* NbVO4 (Cmmm): optB86b-vdW (remark: not the ground state) magnetic moment 0.0 μB/atom
* SiGe (P-6m2), +1.6% biaxial strain in the (0001) plane: r2SCAN lowest optical phonon at the zone centre (negative if imaginary) 76.84 cm⁻¹
* GaInY2N4 (R3m): PBEsol (remark: doubtful) mean electronic relative permittivity 10.12, long-wavelength refractive index (mean over directions) 3.182
* NbTaLi2O6 (R3), +2.4% equibiaxial strain in (0001): PBE lattice constant a 5.311 Å, lattice constant c 13.77 Å, density 5.682 g/cm³, mean distance to the nearest neighbour 1.958 Å, shortest distance from O to its first shell of neighbours 1.904 Å, longest distance from O to its first shell of neighbours 2.315 Å
* RuBiO3 (R3c): r2SCAN+rVV10 density of states within about 0.2 eV of the Fermi level 0.640 states/eV per atom
* SnPbSr2O6 (P4/mmm), 5 GPa: r2SCAN volume 14 Å³/atom
* V2Cd2O7 (Fd-3m): PBEsol electron effective mass 0.71 m_e
* GaP (R-3m): PBE shear modulus (Hill average) 49.99 GPa, Young's modulus (Hill average) 120.9 GPa, energy relative to the zinc blende structure 129.4 meV/atom, Poisson's ratio (Hill average) 0.209, Vickers hardness (empirical estimate) 7.549 GPa [experiment: GaP (F-43m): shear modulus = 56.5 GPa, Poisson's ratio = 0.305 (298 K), Knoop hardness = 8.24 GPa; GaP (zincblende, F-43m): Young's modulus = 142.9 GPa (isotropic polycrystal average)]
* Ga2In2As3Sb (R3m), +1.5% strain applied along the [0001] axis: PBEsol mean transverse strain -0.349 %
* Co17Sc2B3 (R-3m): PBE lattice constant a 8.446 Å, lattice constant c 12.27 Å
* Ru2Ni (Fm-3m), on the lattice of Fe2Ni: revPBE density of states within about 0.2 eV of the Fermi level 1.657 states/eV per atom, mean Fermi velocity 3.424 10⁵ m/s, largest spin moment on one atom 0.000 μB
* PbCdTe2 (P3m1): PET-OMat-S (machine-learned potential) (remark: without LO-TO splitting) highest zone-center phonon 127 cm-1
* Ga2InP3 (Cm), +2.25% strain along [100], no Poisson relaxation: PBEsol electron effective mass 0.09 m_e
* HfMoN2 (P-6m2), -1.5% biaxial strain in the (0001) plane: PET-OMAD-S (machine-learned potential) (remark: without LO-TO splitting) highest zone-center phonon 612 cm-1
* nevskite (BiSe) (P-3m1), -4.5% biaxial strain in the (0001) plane: PBE+D3(BJ) lattice constant a 4.031 Å, lattice constant c 23.96 Å, density 8.509 g/cm³, mean distance to the nearest neighbour 2.904 Å, shortest distance from Se to its first shell of neighbours 2.836 Å, longest distance from Se to its first shell of neighbours 3.058 Å [experiment: unstrained BiSe (P-3m1): a = 5.99 Å (298 K); unstrained BiSe (nevskite, P-3m1): density = 8.31 g/cm³]
* tetragonal ZrO2, -1.5% strain applied along the [110] axis: PBEsol mean transverse strain 0.336 %